DFT results

formula  symmetry  method  result
Cs2LiLaBi2  #72  DFT-HSE06  calculated min. direct gap 1.24 eV
CaAgFeF6  #148  DFT-r2SCAN  volume 15 Å3/atom
MnPO4  #15  DFT-r2SCAN  volume 11 Å3/atom
Lu6CoI12  #148  r2SCAN+U+rVV10  volume 35 Å3/atom
Ca5GaSn3  #193  DFT-r2SCAN  ΔH_f -0.6 eV atom⁻¹
RbCoMn3O8  #166  r2SCAN+rVV10  ΔH_f -2.0 eV atom⁻¹
La3SmAl2  #42  the free ion's multiplets  free-ion μ_eff of the f ion at 300 K 1.6 μB
KPdO2(NO3)  #143  r2SCAN+rVV10  shear modulus G 15 GPa; Young's modulus (Y) 40 GPa
SrAu2Be2  #139  DFT-r2SCAN  ΔH_f -0.3 eV atom⁻¹
Ba3W2O9  #167  r2SCAN+rVV10  calculated E_g 3.9 eV
Cs4NiSn4  #15  DFT-r2SCAN  theoretical density 4.72 g/cm³; formation energy with respect to competing phases 83 meV per atom; cohesion energy 2.56 eV atom⁻¹
Cu3TaSe3S  #160  DFT-HSE06  volume 23 Å3/atom
KBiSe2  R-3m  a Pourbaix diagram (r2SCAN+rVV10, with tabulated energies of ions and oxides)  maximum Pourbaix decomposition energy at pH 13 from −0.7 to 0.7 V 0.82 eV atom⁻¹
Be2(BO3)F·H2O  #1  DFT-r2SCAN  optical dielectric constant calculated with r2SCAN 2.16
ThPtP  #187  DFT-PBEsol  phonon contribution to the resistivity at T = 300 K along the best-conducting axis 36.65 uOhm cm; ratio of the resistivity along the least conductive direction to that along the most conductive 3.96; electron-phonon resistivity at 77 K in the Ziman approximation 15.04 uOhm cm; phonon-limited temperature coefficient of resistivity α (300 K) 0.35 % per K; Drude scattering time τ at 300 K 4.7 fs; ħω_p (PBEsol) 3.76 eV
Ti6RhSb  #200  DFT-PBE  calculated E_g 0.0 eV